Computed values

DD-RSH-CAM gives Rb3LaF6 (space group C2/m) a calculated lowest direct band-gap energy E_dir of 12.05 eV. DFT (LDA) gives tetragonal LiSrSb (space group P4/nmm, tetragonal) a calculated lowest direct band-gap energy E_dir of 0.566 eV. DFT-HSE06 predicts that rhombohedral KNaBa2Br6 (space group R3, rhombohedral) (-0.75% biaxial strain in the (0001) plane) has a calculated lowest direct band-gap energy E_dir of 5.752 eV. DFT-HSE06 gives rhombohedral Na2HfWO6 (space group R-3, rhombohedral) a calculated lowest direct band-gap energy E_dir of 3.910 eV. DFT-HSE06 gives orthorhombic ZrSSe (space group Pnma, orthorhombic) a calculated lowest direct band-gap energy E_dir of 1.581 eV. DFT-r2SCAN predicts that tetragonal AlNbO4 (space group I-4m2, tetragonal) (+2% biaxial strain in the (001) plane) has a calculated lowest direct band-gap energy E_dir of 2.390 eV. DFT-HSE06 predicts that thortveitite-type In2Ge2O7 (space group C2/m, monoclinic) has a calculated lowest direct band-gap energy E_dir of 3.869 eV. Measurements on it find a band gap of 4.43 eV. DFT-HSE06 gives orthorhombic LaBiAl2O6 (space group Imm2, orthorhombic) (+1.5% uniaxial strain along [100]) a calculated lowest direct band-gap energy E_dir of 5.072 eV, a strain energy of 2.288 meV atom⁻¹ and an applied uniaxial stress (σ > 0 for tension) of 4.422 GPa. GW (G0W0@HSE06) gives rhombohedral PdPbF6 (space group R-3, rhombohedral) (+2% biaxial strain in the (0001) plane) a calculated lowest direct band-gap energy E_dir of 5.645 eV. LC-ωPBE gives rhombohedral NaBiS2 (space group R3m, rhombohedral) a calculated lowest direct band-gap energy E_dir of 6.679 eV. As measured, NaBiS2 (alloy, Fm-3m) has a band gap of 1.4 eV (nanostructure, optical absorption). DD-PBE0+SOC predicts that monoclinic LiAsF6 (space group C2/m, monoclinic) has a calculated lowest direct band-gap energy E_dir of 12.60 eV. rVV10 gives tetragonal VF5 (space group P4/n, tetragonal) (at 1.5 GPa) a calculated lowest direct band-gap energy E_dir of 3.232 eV. DFT (LDA) gives ZrCuSiAs-type LaZnAsO (space group P4/nmm, tetragonal) a calculated lowest direct band-gap energy E_dir of 0.409 eV. When it is measured, the band gap is 1.5 eV (tetragonal ZrCuSiAs-type, quoted from earlier work). DFT-HSE06 predicts that tetragonal K2AlInTe4 (space group I-42m, tetragonal) has a calculated lowest direct band-gap energy E_dir of 2.265 eV, a harmonic mean of the directional hole effective masses of 0.625 m₀, a Voigt–Reuss–Hill shear modulus of 10.84 GPa, a Young's modulus E in the Hill approximation of 27.01 GPa, an elastic tensor component C11 of 28.38 GPa and an elastic tensor component C12 of 11.52 GPa. revM11 gives trigonal RbKAg2Se2 (space group P-3m1, trigonal) a calculated lowest direct band-gap energy E_dir of 5.572 eV. DFT-HSE06 gives tetragonal Cs2ZnF4 (space group I4/mmm, tetragonal) (on the lattice of Fr2ZnF4) a calculated lowest direct band-gap energy E_dir of 7.416 eV.